When C₆H₉FO₄ (P2₁2₁2₁) (P = 6 GPa) is calculated with rVV10, the volume is 7.1 Å³/atom. As measured, C6H9FO4 (P212121) at ambient pressure has a volume of 8.98 Å³/atom (150 K, diffraction). We ran GGA-PBEsol on CdSnSTe (Cm) (P = 1.5 GPa) and found that its lattice constant a is 14.08 Å, its lattice constant b is 8.240 Å, its lattice constant c is 8.174 Å, its density is 6.642 g/cm³, its mean distance to the nearest neighbour is 2.810 Å and its shortest distance from S to its first shell of neighbours is 2.686 Å. When ordered Ga₀.₅Al₀.₅Te₀.₁₂₅Se₀.₈₇₅ (P3m1) ((0001) biaxial strain, ε = +0.75%) is calculated with r2SCAN+D3(BJ), the hole mass (harmonic mean over directions) is 0.290 m_e, the energy relative to the unstrained cell is 1.017 meV/atom and the mean in-plane stress, positive in tension is 0.899 GPa. We ran r²SCAN on calcium disilicide (I4₁/amd) and found that its volume is 20.5 Å³/atom. In the lab, CaSi2 (P-3m1) shows a volume of 22.25 Å³/atom (diffraction). We ran HSE on Mo₄WAl (C2/m) (+2% equibiaxial strain in (001), other strain components zero) and found that its density of states within about 0.2 eV of the Fermi level is 0.393 states/eV per atom, its energy relative to the unstrained cell is 22.25 meV/atom and its mean in-plane stress, positive in tension is 11.11 GPa. We ran GGA-PBEsol on TiWMoCo (Imm2) and found that its density of states within about 0.2 eV of the Fermi level is 1.039 states/eV per atom, its mean Fermi velocity is 3.138 10⁵ m/s, its spin polarisation near the Fermi level is 5.53 %, its shear modulus (Hill average) is 75.92 GPa, its Young's modulus (Hill average) is 204.1 GPa and its largest spin moment on one atom is 0.870 μB. When UCdO4 (Cmmm) (+2.4% uniaxial strain along [001]) is calculated with r²SCAN, the static dielectric constant is 15.4. When TaMnCoAl (F-43m) (+0.8% biaxial strain in the (110) plane) is calculated with GGA-PBEsol, the volume is 12.8 Å³/atom. We ran GGA-PBEsol on Hf₅Ga₃ (P6₃/mcm) (+1.6% equibiaxial strain in (0001), other strain components zero) and found that its theoretical band gap is 0.00 eV. We ran vdW-DF2 on Cu3AgAl3 (P1) (P1 order with 42% unlike pairs) (remark: doubtful: it includes the strain energy of another functional's geometry) and found that its formation energy is 0.00 eV/atom. We ran GGA-PBEsol on Mn3Pt5 (P2/m) (+1% biaxial strain in the (001) plane) and found that its density of states within about 0.4 eV of the Fermi level is 0.684 states/eV per atom, its largest spin moment on one atom is 3.648 μB, its energy relative to the unstrained cell is 3.224 meV/atom and its mean in-plane stress, positive in tension is 3.668 GPa. When Y₅Lu₃Sb₈ (R-3m) is calculated with r²SCAN, the density is 6.884 g/cm³, the mean distance to the nearest neighbour is 3.071 Å, the lattice constant a is 8.720 Å, the lattice constant c is 21.36 Å and the mean distance from the Lu site to its 6 nearest neighbours is 3.059 Å.